DFT results

- Re$_{3}$Co$_{3}$Pt$_{2}$ (space group P$\bar{6}$m2, hexagonal), sheared by +1.5% between the [11$\bar{2}$0] and [0001] axes: MACE-MPA-0 (machine-learned potential) elastic strain energy 0.918 meV per atom, shearing stress (τ) 1.451 GPa
- defect chalcopyrite manganese gallium sulfide: PBEsol unit-cell parameter a 5.365 angstrom, c lattice constant 10.32 angstrom, density 3.607 g/cm3, average nearest-neighbor distance 2.315 angstrom; vs observed: a = 5.46 Å (single crystal, X-ray diffraction); MnGa2S4 (α, C2/c): density 3.6 g/cm³ (X-ray density)
- FeNiB (space group Fmmm, orthorhombic), +3% strain along the [001] axis, no transverse cell relaxation: MACE-MPA-0 (machine-learned potential) elastic strain energy 8.829 meV per atom, uniaxial stress σ (positive in tension) 9.796 GPa
- NaCaIn$_{3}$P$_{4}$ (space group P$\bar{4}$3m, cubic), with the lattice vectors of NaSrIn$_{3}$P$_{4}$: MACE-MPA-0+D3(BJ) (machine-learned potential) lowest zone-center optical phonon frequency (negative if imaginary) 53.09 cm^-1
- Cs$_{2}$PdF$_{6}$ (space group Fm$\bar{3}$m, cubic): r2SCAN average volume per atom 20 Å³ per atom; vs observed: volume 20.25 Å³/atom (diffraction)
- simple cubic arsenic: PBEsol average volume per atom 20 Å³ per atom; vs observed: As (R-3m): volume 21.53 Å³/atom (diffraction)
- SnPtSe$_{4}$, two-dimensional crystal, +1.2% in-plane uniaxial strain perpendicular to the shortest lattice vector: r2SCAN EA 4.7 eV
- Ba$_{2}$ZrGeO$_{6}$ (space group Fm$\bar{3}$m, cubic): PBEsol average volume per atom 13 Å³ per atom
- rutile stannic oxide, -3% uniaxial strain parallel to [001]: PBEsol unit-cell parameter a 4.823 angstrom, c lattice constant 3.116 angstrom, density 6.907 g/cm3, average nearest-neighbor distance 2.048 angstrom, shortest Sn nearest-neighbour distance 2.048 angstrom, maximum distance from Sn to its first-shell neighbors 2.081 angstrom; vs observed: unstrained SnO2 (cassiterite, P42/mnm): density 6.9 g/cm³ (average for mineral); unstrained SnO2 (tetragonal, P42/mnm): a = 4.747, c = 3.191 Å
- ScAlO$_{3}$ (scandium orthoaluminate) (space group R32, rhombohedral): PBE (remark: doubtful: it includes the strain energy of another functional's geometry) ΔE$_{f}$ -3.2 eV atom⁻¹
- SrZnO$_{2}$ (strontium zincate) (space group P4/mmm, tetragonal): PBE calculated E$_{g}$ 0.0 eV; vs observed: SrZnO2 (Pnma): band gap 3.95 eV (nanostructure, optical absorption edge)
- MgGeN$_{2}$ (magnesium germanium nitride) (space group P3m1, trigonal), sheared by +2.25% between the [1$\bar{1}$00] and [0001] axes: PET-MAD-S 1.6+D3(BJ) (machine-learned potential) lowest zone-center optical phonon frequency (negative if imaginary) 168.5 cm^-1
- Ga$_{3}$AlN$_{2}$As$_{2}$ (space group Cmm2, orthorhombic): PBE+D3 calculated E$_{g}$ 0.0 eV
- Ga$_{2}$AlP$_{2}$Sb (space group Imm2, orthorhombic): revPBE hole eff. mass (directional harmonic avg.) 0.200 m_e
- HfZrSi$_{2}$O$_{8}$ (space group I$\bar{4}$m2, tetragonal), +2.4% uniaxial strain parallel to [100]: PBE average volume per atom 11 Å³ per atom
- Hf$_{2}$ZrTiO$_{8}$ (space group P2, monoclinic): SCAN (remark: doubtful) hole eff. mass (directional harmonic avg.) 2.773 m_e
- MgCd$_{2}$ZnTe$_{4}$ (space group Cm, monoclinic), +0.5% uniaxial strain parallel to [001]: PBE CBM effective mass 0.09 m_e
- InSbOF5 (space group C2/m): HSE06@PBE calculated smallest direct gap 1.790 eV
- Zr$_{2}$TiS$_{6}$ (space group P$\bar{3}$m1, trigonal): PBE electronic density of states near the Fermi level (within about 0.2 eV) 0.347 states/eV per atom
- TiTaC$_{2}$ (space group P4/mmm, tetragonal): revPBE ΔE$_{f}$ -0.9 eV atom⁻¹
- Pd (palladium) (space group Fm$\bar{3}$m, cubic): revPBE average volume per atom 16 Å³ per atom; vs observed: volume 14.71 Å³/atom (diffraction)
- SiIn (space group Fm-3m): PBEsol average volume per atom 21 Å³ per atom
- ZrSeTe, two-dimensional crystal: LDA work function 5.2 eV
- CdZnAsI (space group R3m, rhombohedral), (0001)-plane biaxial strain: -1%: PBEsol average volume per atom 30 Å³ per atom